HoOs2Si2 (I4/mmm): calculated and measured properties

Volume: lab: 16.45 Å³/atom (diffraction) | calculated: r2SCAN 16.52 Å³/atom; PBE 16.75 Å³/atom